{"compound": "B3 Co4 Pt1", "space_group": "I4/mcm", "method": "r2SCAN meta-GGA", "E_form [eV per atom]": -0.04}
{"compound": "Hf1 Mg2 N4 Zr1", "space_group": "R-3m", "method": "r2SCAN meta-GGA", "E_form [eV per atom]": -1.63}
{"compound": "Al2 Cu1 O4", "space_group": "Imma", "method": "r²SCAN+U", "E_form [eV per atom]": -2.60, "experiment": "Al2 Cu1 O4 (Fd-3m): formation enthalpy = -1823 kJ/mol (298 K)"}
{"compound": "Ca16La7Sb8AsO48", "space_group": "P1", "method": "r²SCANh", "E_form [eV per atom]": -2.78}
{"compound": "Al3 N4 Y1", "space_group": "Cm", "method": "r²SCAN+rVV10", "E_form [eV per atom]": -1.49}
{"compound": "N4 O4 Ti6 Tl1", "space_group": "Pmmn", "method": "r2SCAN meta-GGA", "E_form [eV per atom]": -2.30}
{"compound": "TaNi6Te2", "space_group": "I4mm", "method": "r2SCAN meta-GGA", "E_form [eV per atom]": -0.21}
{"compound": "La4OsMo5O24", "space_group": "P1", "method": "r²SCANh", "E_form [eV per atom]": -2.57}
{"compound": "Cs5 Pt1 Rb1 Te2", "space_group": "Pm", "method": "r²SCAN+rVV10", "E_form [eV per atom]": -0.85}
{"compound": "Ba3 Li3 O9 Sc2 Y1", "space_group": "C2221", "method": "r²SCAN+rVV10", "E_form [eV per atom]": -3.13}
{"compound": "Co6 Fe4 Mn1 Si1", "space_group": "Immm", "method": "r2SCAN meta-GGA", "E_form [eV per atom]": -0.29}
{"compound": "O6 Sm1 V2 Y1", "space_group": "P21/m", "method": "r2SCAN meta-GGA", "E_form [eV per atom]": -3.29}
{"compound": "G-phase Zr6Ni16Ge7", "method": "r2SCAN meta-GGA", "E_form [eV per atom]": -0.60}
{"compound": "Ba2 O18 Ru7", "space_group": "P-1", "method": "r2SCAN meta-GGA", "E_form [eV per atom]": -1.51}
{"compound": "1T-PtS2", "method": "optB86b-vdW", "E_form [eV per atom]": -0.41, "experiment": "formation enthalpy = -26 kcal/mol (298 K)"}
{"compound": "Ir7 Ta1", "space_group": "P4/mmm", "method": "r2SCAN meta-GGA", "E_form [eV per atom]": -0.31}
{"compound": "Al2 K1 Li1 Si2", "space_group": "P4/nmm", "method": "r2SCAN meta-GGA", "E_form [eV per atom]": -0.15}
{"compound": "A-type Y2O3", "space_group": "P-3m1", "method": "r2SCAN meta-GGA", "E_form [eV per atom]": -3.82, "experiment": "Y2O3 (C): formation enthalpy = -1905.3 kJ/mol (298 K)"}
{"compound": "F2 Ir1 N3", "space_group": "Fdd2", "method": "r²SCAN+rVV10", "E_form [eV per atom]": -0.68}
{"compound": "Sb9Te", "space_group": "R-3m", "method": "r²SCAN+D4", "E_form [eV per atom]": 0.03}
{"compound": "Cr23 Fe2 Mo3 Zn2", "space_group": "Amm2", "method": "DFT (PBEsol)", "E_form [eV per atom]": 0.06}
{"compound": "B1 O4 Pa1", "space_group": "P-1", "method": "r²SCAN+rVV10", "E_form [eV per atom]": -3.26}
{"compound": "C10 Ga3 In1 Sn1 Ta14", "space_group": "P3m1", "method": "r2SCAN meta-GGA", "E_form [eV per atom]": -0.60}
{"compound": "Al7 Ca3 Cu16 La3", "space_group": "R3m", "method": "r2SCAN meta-GGA", "E_form [eV per atom]": -0.25}
{"compound": "Ca3 Cl13 K1 Pb3", "space_group": "R3", "method": "r2SCAN meta-GGA", "E_form [eV per atom]": -2.06}
{"compound": "O3 Pd1 Sr1", "space_group": "Pnma", "method": "r²SCAN+rVV10", "E_form [eV per atom]": -1.71}
{"compound": "Cs2 K1 Li2 Se2 Si1", "space_group": "P-42m", "method": "r²SCAN+rVV10", "E_form [eV per atom]": -1.06}
{"compound": "Ge3 Ni4 Sn1 Zr4", "space_group": "P-43m", "method": "r²SCAN+rVV10", "E_form [eV per atom]": -0.82}
{"compound": "O5 Ta2", "space_group": "C2/m", "method": "r²SCAN+rVV10", "E_form [eV per atom]": -3.10, "experiment": "O5 Ta2 (β, orthorhombic): formation enthalpy = -2047.3 kJ/mol, or -3.0313 eV/atom"}
{"compound": "Ag3 Sr6 Te8", "space_group": "R-3m", "method": "r2SCAN meta-GGA", "E_form [eV per atom]": -1.05}
{"compound": "Mg2 Y1", "space_group": "Cmcm", "method": "r2SCAN meta-GGA", "E_form [eV per atom]": -0.09, "experiment": "Mg2 Y1 (P63/mmc): formation enthalpy = -42.61 kJ/mol (calorimetry)"}
{"compound": "As1 Mg2 P3 Sn2", "space_group": "C2", "method": "r²SCAN+rVV10", "E_form [eV per atom]": -0.40}